When Tl2Ga2SSe3 in P3m1 is calculated with HSEsol (remark: doubtful: the step to a band edge, which was taken from another method's bands, may not hold here), the computed minimum direct energy gap is 0.648 eV.
When YLuTa2O8 in P2 ((010) in-plane biaxial strain of -2.4%) is calculated with HSE06@PBE, the computed minimum direct energy gap is 6.368 eV.
We ran MACE-MPA-0 (machine-learned potential) on ordered Sn0.125Si0.375Ge0.5 in Amm2 (+2.4% axial strain along [010] at fixed cross-section) and found that its strain energy is 4.509 meV per atom and its axial stress under uniaxial loading (tensile positive) is 2.483 GPa.
We ran GGA-PBE on IrCoCuAl in F-43m and found that its D(E) averaged from about 0.2 eV below to about 0.2 eV above E_F is 1.058 states/eV per atom, its mean carrier speed at the Fermi energy is 2.620 10⁵ m/s, its spin polarization near E_F is -66.23 %, its highest spin magnetic moment among all atomic sites is 0.968 Bohr magnetons, its orientationally averaged unscreened plasma frequency is 4.790 eV and its directionally averaged resistivity–mean free path product is 8.836 10⁻¹⁶ Ω m².
When ε-TiH2 in I4/mmm (+1.6% biaxial strain in the (001) plane) is calculated with rSCAN, the D(E) averaged from about 0.2 eV below to about 0.2 eV above E_F is 0.269 states/eV per atom and the mean carrier speed at the Fermi energy is 3.259 10⁵ m/s.
We ran GGA-PBE on RuPd2NiSi4 in Pm (+2.4% uniaxial strain along [100]) and found that its D(E) averaged from about 0.2 eV below to about 0.2 eV above E_F is 0.234 states/eV per atom, its strain energy is 3.857 meV per atom and its axial stress under uniaxial loading (tensile positive) is 3.791 GPa.
We ran GGA-PBEsol on β-NiZn in Pm-3m and found that its volume is 11.4 Å^3/atom. Measurements on NiZn (Pm-3m) find a volume of 12.30 Å³/atom (diffraction).
When InGaO3 in R32 is calculated with r²SCAN, the G_Hill is 81.18 GPa, the Young's modulus (Voigt–Reuss–Hill average) is 214.8 GPa, the elastic constant C11 is 345.8 GPa, the elastic constant C12 is 175.6 GPa and the elastic constant C13 is 128.5 GPa.